Simulation summary

When orthorhombic indium(I) bromide [#63] is calculated with DFT-PBE, the volume is 34 Å³/atom. In experiments on it, the volume is 32.67 Å³/atom (diffraction).